First-principles data

formula, symmetry, case, functional, remark, result, expt.
Ba2 P1, Fm-3m, -, HSE06, without LO-TO splitting, highest zone-center phonon frequency 183 cm⁻¹, -
Sr2Ga3Al5, P-4m2, -, WC, -, volume 21.3 Å³ per atom, -
Cd3 Mg1 Se1 Te3, Pmm2, -, HSE06, -, calculated band gap 1.74 eV, -
K2 Pt1 S2, Immm, "+3% biaxial strain in the (010) plane, other dimensions held", HSE06, -, calculated smallest direct gap 2.940 eV, -
Be2 Mg1 S4 Zn1, P-42m, +1% biaxial strain in the (001) plane, SOGGA, -, volume 17.3 Å³ per atom, -
C1 Co2 Fe1 Sc1, P4/mmm, -, PBEsol+SOC, -, net magnetic moment 0.20 μB per atom, -
Mg2ZnTe3, P63/mcm, -, HSE06, -, calculated band gap 1.51 eV, -
phi-AgIn2, -, at 0.5 GPa, PBEsol, -, volume 21.6 Å³ per atom, AgIn2 (I4/mcm) at ambient pressure: volume 22.17 Å³/atom (diffraction)
Ba1 Cu2 P2 Sr1, P-3m1, -, PBEsol, without LO-TO splitting, highest zone-center phonon frequency 262 cm⁻¹, -
K2TlPO4, I-42m, -, HSEsol, without LO-TO splitting, highest zone-center phonon frequency 1008 cm⁻¹, -
Rb3NaH4Po4, Imm2, -, HSE06, doubtful, calculated band gap 0.45 eV, -
Mo5 Nb1 W2, P-4m2, -, PET-OMat-S (machine-learned potential), -, formation energy 0.07 eV per atom, -
hafnium orthosilicate (HfSiO4), F-43m, -, PBEsol, -, formation energy -3.10 eV per atom, "HfSiO4 (I41/amd): formation enthalpy -2050 kJ/mol, or -3.542 eV/atom (powder, 298 K, drop solution calorimetry)"
fluorite-type PtSn2, Fm-3m, -, PBEsol, -, bulk modulus 109 GPa, -
Cu1 S3 Sn1 Y1, Ama2, -, r²SCAN, -, calculated band gap 1.55 eV, -
Ge1 Hf2, I4/mcm, "-3% biaxial strain in the (001) plane, other dimensions held", HISS, without LO-TO splitting, highest zone-center phonon frequency 276 cm⁻¹, -